Simulation summary

When TiMoCo (Ima2, No. 46) (+1.2% biaxial strain parallel to (100)) is calculated with PBEsol, the near-Fermi-level density of states (DOS, window half-width ≈ 0.2 eV) is 1.060 states/eV per atom, the strain energy is 4.560 meV per atom and the mean in-plane stress (negative in compression) is 4.301 GPa.
We ran PW91 on B2 TiRu (+1.2% [110] uniaxial strain) and found that its near-Fermi-level density of states (DOS, window half-width ≈ 0.2 eV) is 0.264 states/eV per atom, its average electron speed at the Fermi level is 6.937 10⁵ m/s, its strain energy is 1.278 meV per atom and its uniaxial tensile stress (negative in compression) is 2.880 GPa.
We ran PBEsol on TiRhAl2 (Pmc21, No. 26) and found that its near-Fermi-level density of states (DOS, window half-width ≈ 0.2 eV) is 0.837 states/eV per atom.
When 1T-TaSe2 (P-3m1, No. 164) is calculated with PBE+D3(BJ), the near-Fermi-level density of states (DOS, window half-width ≈ 0.2 eV) is 0.488 states/eV per atom and the average electron speed at the Fermi level is 5.664 10⁵ m/s.
When SnCSi6 (R3m, No. 160) is calculated with LDA (VWN), the near-Fermi-level density of states (DOS, window half-width ≈ 0.2 eV) is 0.096 states/eV per atom.
When HfWN2 (P-6m2, No. 187) (-1.6% [0001] uniaxial strain) is calculated with PBE, the near-Fermi-level density of states (DOS, window half-width ≈ 0.2 eV) is 0.353 states/eV per atom, the strain energy is 2.951 meV per atom and the uniaxial tensile stress (negative in compression) is -5.094 GPa.
When BaCaSb4 (Pm, No. 6) (-0.8% biaxial strain parallel to (001)) is calculated with PBEsol, the near-Fermi-level density of states (DOS, window half-width ≈ 0.2 eV) is 0.261 states/eV per atom, the strain energy is 0.709 meV per atom and the mean in-plane stress (negative in compression) is -0.531 GPa.
We ran LDA on Hf2AlTiC4 (Pmmm, No. 47) (+1% [100] uniaxial strain) and found that its near-Fermi-level density of states (DOS, window half-width ≈ 0.2 eV) is 0.329 states/eV per atom, its strain energy is 1.152 meV per atom and its uniaxial tensile stress (negative in compression) is 3.607 GPa.
We ran PBEsol on CrP (Fm-3m, No. 225) (remark: doubtful) and found that its near-Fermi-level density of states (DOS, window half-width ≈ 0.2 eV) is 0.746 states/eV per atom and its average electron speed at the Fermi level is 4.066 10⁵ m/s.
When MnFeNi6 (P4/mmm) is calculated with PBE, the near-Fermi-level density of states (DOS, window half-width ≈ 0.2 eV) is 0.725 states/eV per atom, the electron spin polarization in an energy window around EF is -42.31 % and the maximum local spin moment is 3.339 Bohr magnetons.
We ran revPBE on Pt2In3Ga (P-4m2, No. 115) and found that its near-Fermi-level density of states (DOS, window half-width ≈ 0.2 eV) is 0.427 states/eV per atom.
We ran revPBE on L10 NiPt (P4/mmm) and found that its near-Fermi-level density of states (DOS, window half-width ≈ 0.2 eV) is 1.391 states/eV per atom, its average electron speed at the Fermi level is 3.267 10⁵ m/s, its electron spin polarization in an energy window around EF is -57.53 % and its maximum local spin moment is 0.746 Bohr magnetons. In the lab, Ni0.5Pt0.5 (alloy, Fm-3m) shows an ordered moment of 0.28 μB (for Ni, magnetic diffuse neutron scattering).
When VWO5 (Amm2) (on the lattice of IrWO5) is calculated with r2SCAN, the near-Fermi-level density of states (DOS, window half-width ≈ 0.2 eV) is 0.254 states/eV per atom, the electron spin polarization in an energy window around EF is 89.32 % and the maximum local spin moment is 0.988 Bohr magnetons.
When InGa2PBi2 (I-4m2, No. 119) (+3% biaxial strain parallel to (001)) is calculated with rev-vdW-DF2, the near-Fermi-level density of states (DOS, window half-width ≈ 0.2 eV) is 0.163 states/eV per atom.
When AlW7 (P2/m, No. 10) is calculated with r2SCAN, the near-Fermi-level density of states (DOS, window half-width ≈ 0.2 eV) is 0.447 states/eV per atom.
When a sheet of WPt2Se6 (on the lattice of WPt2S6) is calculated with PBE (remark: doubtful: the average over energy may be far from the value at the Fermi level itself, and can even change the other way), the near-Fermi-level density of states (DOS, window half-width ≈ 0.2 eV) is 0.661 states/eV per atom.
When Ge2SbAuTe5 (P3m1) is calculated with r2SCAN, the near-Fermi-level density of states (DOS, window half-width ≈ 0.2 eV) is 0.625 states/eV per atom.
When SiGe (I-4m2, No. 119) is calculated with PBE, the near-Fermi-level density of states (DOS, window half-width ≈ 0.2 eV) is 0.373 states/eV per atom and the average electron speed at the Fermi level is 13.10 10⁵ m/s.
We ran PBEsol on NiAs-type MoN (P63/mmc) (-2.4% biaxial strain in the (10-10) plane, other dimensions held) and found that its near-Fermi-level density of states (DOS, window half-width ≈ 0.2 eV) is 0.432 states/eV per atom, its average electron speed at the Fermi level is 7.416 10⁵ m/s and its mean in-plane stress (negative in compression) is -26.10 GPa.
When Sn6PbSi3 (Cm, No. 8) (-1.5% [100] uniaxial strain) is calculated with PBEsol+D3(BJ), the near-Fermi-level density of states (DOS, window half-width ≈ 0.2 eV) is 0.043 states/eV per atom.
When LiO8 (C2/m) is calculated with PBE+D3(BJ), the near-Fermi-level density of states (DOS, window half-width ≈ 0.2 eV) is 0.358 states/eV per atom.
When PdTaNbS6 (Cm) (+2.25% uniaxial strain along [010]) is calculated with PBE+D3(BJ), the near-Fermi-level density of states (DOS, window half-width ≈ 0.2 eV) is 0.133 states/eV per atom, the strain energy is 4.591 meV per atom and the uniaxial tensile stress (negative in compression) is 3.685 GPa.
When MgAgAs-type LuAuSn (+0.8% [001] uniaxial strain) is calculated with PBE, the near-Fermi-level density of states (DOS, window half-width ≈ 0.2 eV) is 0.080 states/eV per atom, the strain energy is 0.429 meV per atom and the uniaxial tensile stress (negative in compression) is 0.702 GPa.
When AuSbTe2 (R3m, No. 160) (-4.5% biaxial (11-20) strain at constant perpendicular cell length) is calculated with PBE+D3, the near-Fermi-level density of states (DOS, window half-width ≈ 0.2 eV) is 0.529 states/eV per atom.
When RbMnTe2 (I-4m2, No. 119) (+2% biaxial strain parallel to (100)) is calculated with PBE, the near-Fermi-level density of states (DOS, window half-width ≈ 0.2 eV) is 0.431 states/eV per atom, the average electron speed at the Fermi level is 3.641 10⁵ m/s, the electron spin polarization in an energy window around EF is 99.98 %, the maximum local spin moment is 3.783 Bohr magnetons, the strain energy is 2.616 meV per atom and the mean in-plane stress (negative in compression) is 0.717 GPa.
When NbVP2 (Imm2) (-4.5% biaxial strain in the (001) plane) is calculated with LDA, the near-Fermi-level density of states (DOS, window half-width ≈ 0.2 eV) is 0.334 states/eV per atom and the average electron speed at the Fermi level is 2.711 10⁵ m/s.
When MnP-type FeP is calculated with PW91 (remark: doubtful), the near-Fermi-level density of states (DOS, window half-width ≈ 0.2 eV) is 0.281 states/eV per atom.
We ran PBEsol on Zr4CoCu (I422, No. 97) (lattice fixed to that of Zr4CoAu) and found that its near-Fermi-level density of states (DOS, window half-width ≈ 0.2 eV) is 1.228 states/eV per atom.
We ran PBE+SOC on MgIn3 (Pm-3m, No. 221) and found that its near-Fermi-level density of states (DOS, window half-width ≈ 0.2 eV) is 0.395 states/eV per atom and its average electron speed at the Fermi level is 12.62 10⁵ m/s.
When WP2 (C2/m, No. 12) (+1.5% [010]/[001] shear strain) is calculated with PBEsol, the near-Fermi-level density of states (DOS, window half-width ≈ 0.2 eV) is 0.273 states/eV per atom, the strain energy is 0.838 meV per atom and the shearing stress (τ) is 1.230 GPa.
When CoPt2Si6 (Immm) is calculated with PBE, the near-Fermi-level density of states (DOS, window half-width ≈ 0.2 eV) is 0.164 states/eV per atom.
When VZrC2 (R-3m) is calculated with PBE, the near-Fermi-level density of states (DOS, window half-width ≈ 0.2 eV) is 0.458 states/eV per atom, the average electron speed at the Fermi level is 3.918 10⁵ m/s, the unscreened plasma energy averaged over polarisation directions is 4.423 eV, the free-carrier plasma energy in the ab plane is 4.116 eV, the Drude ħω_p (c-axis component) is 4.980 eV and the product of resistivity and electron mean free path, averaged over directions is 11.25 10⁻¹⁶ Ω m².